Computed values

| Crystal | Symmetry | Case | Theory | Remark | Result | experimental value |
|---|---|---|---|---|---|---|
| InFeBr6 | P-1 | - | PBEsol | - | hole effective mass m_h* harmonically averaged over directions 0.954 m_e; Voigt–Reuss–Hill shear modulus 17.53 GPa; Young's modulus E in the Hill approximation 43.28 GPa; maximum phonon frequency at Γ (simulation cell) 194.3 cm-1; polycrystalline Poisson's ratio ν (Hill average) 0.234; longitudinal sound velocity v_l (polycrystalline) 3.159 km/s | - |
| In4Ga2P3As3 | P3m1 | - | HSE06 | without LO-TO splitting | top zone-centre optical mode 369 cm-1 | - |
| Na3Ca3P2Sb | P-62m, no. 189 | - | r2SCAN+D4 | - | maximum phonon frequency at Γ (simulation cell) 250.6 cm-1 | - |
| CaHfPt2 | P4/mmm, no. 123 | - | PBEsol | - | orientationally averaged ρλ figure of merit 11.63 10⁻¹⁶ Ω m²; in-plane ρλ product 11.24 10⁻¹⁶ Ω m²; ρλ along the c-axis 12.51 10⁻¹⁶ Ω m²; polycrystalline Poisson's ratio ν (Hill average) 0.327; longitudinal sound velocity v_l (polycrystalline) 3.571 km/s; v_t (polycrystal) 1.809 km/s | - |
| Pd2Ag2Al | I4/mmm, no. 139 | - | LDA+SOC | - | DOS within ~0.2 eV of E_F 0.275 states/eV per atom | - |
| zinc-blende aluminum antimonide | - | (110) biaxial strain, ε = +2.4% | PET-OMat-S (machine-learned potential) | - | isotropic average of the lattice thermal conductivity tensor at 300 K 39.47 W/(m·K); isotopically pure lattice thermal conductivity κ_pure at 300 K, averaged over x, y and z 41.49 W/(m·K) | unstrained AlSb (F-43m): thermal conductivity = 0.6 W/(cm K) (298 K, lattice part) |
| NbSi5C6 | P3m1, no. 156 | - | vdW-DF3-opt1 | - | formation energy per atom -0.1 eV atom⁻¹ | - |
| magnesium sesquicarbide | C2/m, no. 12 | - | PBEsol | without LO-TO splitting | top zone-centre optical mode 1737 cm-1 | - |
| ordered CaSnSb0.5P0.5 | P4mm, no. 99 | - | mBEEF | - | calculated band gap 0.0 eV | - |
| Ga2Al5InN8 | Pm | - | r2SCAN | - | ε(0) 9 | - |
| Au2GeSTe2 | P3m1, no. 156 | - | HSE06 | - | average volume per atom 22 A^3/atom | - |
| orthorhombic chromium monoboride | - | - | AM05 | - | average volume per atom 8 A^3/atom | volume = 8.50 Å³/atom (diffraction) |
| LuCuSi | P6_3mc, no. 186 | (0001) biaxial strain, ε = +1% | PBEsol | - | DOS within ~0.2 eV of E_F 0.181 states/eV per atom; strain energy 2.265 meV/atom; ⟨σ_∥⟩ (tension positive) 2.158 GPa | - |
| Ag3Au3TaNbS8 | C222, no. 21 | - | PBEsol | - | electron band mass 0.34 m_e | - |
| L12 NbRh3 | - | (111) in-plane biaxial strain of -3%, no out-of-plane cell relaxation | r2SCAN | without LO-TO splitting | top zone-centre optical mode 272 cm-1 | - |
| ordered SnSi1.5Ge0.5C2 | R3m, no. 160 | - | HSEsol | - | average volume per atom 14 A^3/atom | - |
| Nb5Ir | P2/m, no. 10 | - | PBEsol | - | average volume per atom 17 A^3/atom | - |
| Ga3BN2P2 | P-4m2, no. 115 | with the lattice vectors of Al3BN2P2 | HSE06 | - | calculated band gap 1.2 eV | - |
| NbBSe | R-3m, no. 166 | under uniaxial strain of +0.75% in the [1-100] direction | HSE06+D3(BJ) | - | calculated band gap 0.0 eV | - |
| NaLi2BiI6 | R3, no. 146 | (0001) biaxial strain, ε = -1.5% | AM05 | - | strain energy 1.488 meV/atom; ⟨σ_∥⟩ (tension positive) -0.422 GPa | - |
| tialite (aluminum titanate) | - | - | PBEsol+DMFT | - | largest lasting magnetic moment of any d shell in the paramagnetic regime 0.000 Bohr magnetons; largest unscreened (instantaneous) d-shell local moment 1.171 Bohr magnetons | - |
| CuWS4 | P2/c, no. 13 | - | r2SCAN | without LO-TO splitting | top zone-centre optical mode 444 cm-1 | - |
| In2LuAlS6 | R3 | - | r2SCAN | - | density ρ 4.866 g cm⁻³; mean nearest-neighbour distance 2.481 Å; a-axis length 6.483 Å; unit cell dimension c 17.55 Å; ⟨d⟩ from the In site to its 6 NNs 2.650 Å | - |
| ordered Ga0.25Al0.75As0.25Sb0.75 | P3m1, no. 156 | - | r2SCAN | - | a-axis length 4.272 Å; unit cell dimension c 14.08 Å; density ρ 4.410 g cm⁻³; mean nearest-neighbour distance 2.592 Å; smallest first-neighbour distance of aluminum 2.476 Å; distance from aluminum to the furthest atom in its first coordination sphere 2.676 Å | - |